Computed values

| Compound | Symmetry | Functional | Average volume per atom [Å³/atom] | expt. |
|---|---|---|---|---|
| orthorhombic NiB (nickel monoboride) | No. 63 | r2SCAN | 7.9 | volume 8.02 Å³/atom (diffraction) |